DFT results

1. TiPtSi (I-4m2), under -0.8% of biaxial strain in the (001) plane (on the ordered crystal's own axes): DFT-PBE lattice parameter along the a axis 4.138 Å, cell parameter along the c axis 5.951 Å
2. cubic ZrCu2Cd (Fm-3m), Au substitutional on Cu, substituted fraction x = 1/16: DFT-PBE lattice parameter along the a axis 6.433 Å, average bond length at the dopant site (8 nearest neighbors) 2.845 Å, per-atom volume change ΔV/V0 1.328 %
3. hexagonal MoWS4 (P-6m2), Nb substitutional on W, +1.6% biaxial strain in the (0001) plane, 1/4 doping: rev-vdW-DF2 lattice parameter along the a axis 3.219 Å, cell parameter along the c axis 12.16 Å, average bond length at the dopant site (6 nearest neighbors) 2.451 Å, per-atom volume change ΔV/V0 -1.028 %
4. rutile VO2 (P4_2/mnm): DFT-PBE lattice parameter along the a axis 4.601 Å, cell parameter along the c axis 2.851 Å, mass density 4.563 g/cc, average nearest-neighbor distance ⟨dNN⟩ 1.931 Å, minimum atomic pair distance r_min 1.931 Å [expt.: a = 4.55, c = 2.86 Å (rutile, high-temperature phase, above 68 C), density = 4.65 g/cm³ (tetragonal, theoretical density)]
5. rhombohedral Al7As4Sb3 (R3m): DFT-PBEsol lattice parameter along the a axis 4.163 Å, cell parameter along the c axis 71.56 Å
6. trigonal Ga2NAs (P3m1), O substitutional on N (site 2 of 3), O doping level: 11.1%: DFT-PBEsol lattice parameter along the a axis 3.599 Å, cell parameter along the c axis 17.93 Å, average bond length at the dopant site (4 nearest neighbors) 2.250 Å, per-atom volume change ΔV/V0 1.128 %
7. P, substitutional Ge impurity in a sheet, substituted fraction x = 1/32: DFT-r2SCAN lattice parameter along the a axis 3.290 Å, out-of-plane distance between the outermost atoms 1.311 Å, average bond length at the dopant site (3 nearest neighbors) 2.321 Å, change in the in-plane area per atom 1.405 %
8. rock salt SrS, Sc substitutional on Sr, substituted fraction x = 1/16: DFT-PBE lattice parameter along the a axis 6.003 Å, average bond length at the dopant site (6 nearest neighbors) 2.783 Å, per-atom volume change ΔV/V0 -2.795 %
9. NaAlGe (P4/nmm): DFT-PBE lattice parameter along the a axis 4.191 Å, cell parameter along the c axis 7.447 Å, mass density 3.114 g/cc, average nearest-neighbor distance ⟨dNN⟩ 2.811 Å, minimum atomic pair distance r_min 2.640 Å [expt.: a = 4.164, c = 7.427 Å (diffraction)]
10. trigonal SrAl2Si2 (P-3m1): DFT-r2SCAN lattice parameter along the a axis 4.189 Å, cell parameter along the c axis 7.437 Å [expt.: a = 4.19, c = 7.429 Å (trigonal CaAl2Si2-type, powder XRD)]
11. LiInO2 (I41/amd): DFT-PBEsol lattice parameter along the a axis 4.339 Å, cell parameter along the c axis 9.270 Å [expt.: a = 4.312, c = 9.342 Å (single crystal, diffraction)]
12. cubic Co3S4 (Fd-3m), Al substitutional on Co (4-fold site), Al doping level: 8.33%: DFT-PBEsol lattice parameter along the a axis 9.233 Å, average bond length at the dopant site (4 nearest neighbors) 2.258 Å, per-atom volume change ΔV/V0 2.791 %
13. trigonal Hg2SSe (P3m1): DFT-PBE lattice parameter along the a axis 4.335 Å, cell parameter along the c axis 7.102 Å
14. monoclinic MgCd2S2Se (Cm), Br substitutional on S (next to 3 Cd and 1 Mg), (11-20) biaxial strain ε∥ = -2.4% (ordered-cell indexing), 1 of 8 sublattice sites: DFT-PBEsol lattice parameter along the a axis 7.006 Å, b-axis length 4.356 Å, cell parameter along the c axis 9.888 Å, average bond length at the dopant site (4 nearest neighbors) 2.762 Å, per-atom volume change ΔV/V0 2.519 %
15. TiAu4 (C2/m), Ag substituting for Au, 1 in 24: DFT-PBEsol lattice parameter along the a axis 9.116 Å, b-axis length 3.957 Å, cell parameter along the c axis 6.455 Å, average bond length at the dopant site (12 nearest neighbors) 2.860 Å, per-atom volume change ΔV/V0 -0.060 %
16. monoclinic HfTiGeSi3 (C2): DFT-PBEsol lattice parameter along the a axis 4.942 Å, b-axis length 8.461 Å, cell parameter along the c axis 5.018 Å, mass density 6.970 g/cc, average nearest-neighbor distance ⟨dNN⟩ 2.593 Å, conventional unit cell angle β 119.5 °
17. SnSi5C6 (Cm): DFT-r2SCAN lattice parameter along the a axis 16.45 Å, b-axis length 3.159 Å, cell parameter along the c axis 5.485 Å
18. NaCl-type KH: DFT-PBEsol lattice parameter along the a axis 5.573 Å, mass density 1.540 g/cc, average nearest-neighbor distance ⟨dNN⟩ 2.786 Å, minimum atomic pair distance r_min 2.786 Å [expt.: a = 5.7 Å (B1), density = 1.47 g/cm³ (B1)]
19. monoclinic Ta2PdS6 (C2/m): PBE+D3(BJ) lattice parameter along the a axis 11.58 Å, b-axis length 3.247 Å, cell parameter along the c axis 9.840 Å, mass density 6.530 g/cc, average nearest-neighbor distance ⟨dNN⟩ 2.404 Å, conventional unit cell angle β 114.7 ° [expt.: a = 11.787, b = 3.272, c = 9.971 Å (diffraction, on the paper's own axes)]
20. trigonal GaAlNAs (P3m1), S substitutional on As, S doping level: 11.1%: DFT-PBEsol lattice parameter along the a axis 3.526 Å, cell parameter along the c axis 5.948 Å, average bond length at the dopant site (4 nearest neighbors) 2.350 Å, per-atom volume change ΔV/V0 -0.265 %
21. trigonal WN (P3m1), C substitutional on N, +1.2% biaxial strain in the (0001) plane, 1/18 doping: DFT-PBE lattice parameter along the a axis 2.906 Å, cell parameter along the c axis 2.874 Å, average bond length at the dopant site (6 nearest neighbors) 2.194 Å, per-atom volume change ΔV/V0 -0.087 %
22. monoclinic TiCrCl6 (C2): rev-vdW-DF2 lattice parameter along the a axis 6.091 Å, b-axis length 10.54 Å, cell parameter along the c axis 6.097 Å, mass density 2.809 g/cc, average nearest-neighbor distance ⟨dNN⟩ 2.369 Å, conventional unit cell angle β 109.2 °
23. tetragonal HfSiSe (P4/nmm): DFT-r2SCAN lattice parameter along the a axis 3.605 Å, cell parameter along the c axis 8.332 Å, mass density 8.759 g/cc, average nearest-neighbor distance ⟨dNN⟩ 2.679 Å, minimum atomic pair distance r_min 2.549 Å [expt.: a = 3.63, c = 8.32 Å, density = 8.65 g/cm³ (tetragonal, X-ray density)]
24. α-PbF2 (Pnma), In substitutional on Pb, substituted fraction x = 1/8: DFT-PBEsol lattice parameter along the a axis 6.403 Å, b-axis length 3.826 Å, cell parameter along the c axis 7.612 Å, average bond length at the dopant site (7 nearest neighbors) 2.414 Å, per-atom volume change ΔV/V0 -1.065 %
25. tetragonal MgZn4S5 (I-4): DFT-PBEsol lattice parameter along the a axis 8.559 Å, cell parameter along the c axis 5.421 Å, mass density 3.731 g/cc, average nearest-neighbor distance ⟨dNN⟩ 2.333 Å, minimum atomic pair distance r_min 2.322 Å
26. trigonal SrGe2 (P-3m1): DFT-PBE lattice parameter along the a axis 4.180 Å, cell parameter along the c axis 5.172 Å [expt.: a = 4.104, c = 5.165 Å (experimental value quoted from Evers et al.)]
27. ZnSnO3 (R32), Al substituting for Zn, 1 in 8: DFT-r2SCAN lattice parameter along the a axis 5.268 Å, cell parameter along the c axis 14.24 Å, average bond length at the dopant site (6 nearest neighbors) 1.977 Å, per-atom volume change ΔV/V0 -0.211 %
28. monoclinic LuScTa2O8 (C2): DFT-PBE lattice parameter along the a axis 6.873 Å, b-axis length 10.85 Å, cell parameter along the c axis 5.012 Å
29. Bi2Sb4Se6Te3, P substitutional on Se (next to 3 Sb) in a sheet, substituted fraction x = 1/12: DFT-PBE lattice parameter along the a axis 4.159 Å, b-axis length 11.06 Å, out-of-plane distance between the outermost atoms 7.317 Å, average bond length at the dopant site (3 nearest neighbors) 2.651 Å, change in the in-plane area per atom -0.931 %
30. tetragonal AgBiMo2O8 (I-4), vanadium substitutional on Mo (site 1 of 2), substituted fraction x = 1/4: DFT-PBEsol lattice parameter along the a axis 5.211 Å, cell parameter along the c axis 11.29 Å, average bond length at the dopant site (4 nearest neighbors) 1.733 Å, per-atom volume change ΔV/V0 -2.738 %
31. HfTeS2, nanosheet: DFT-PBE lattice parameter along the a axis 3.762 Å, b-axis length 5.111 Å, out-of-plane distance between the outermost atoms 6.676 Å
32. LiMgVO4 (Cmcm): DFT-PBEsol lattice parameter along the a axis 5.613 Å, b-axis length 8.571 Å, cell parameter along the c axis 6.226 Å [expt.: a = 5.628, b = 8.612, c = 6.238 Å (293 K, diffraction, on the paper's own axes)]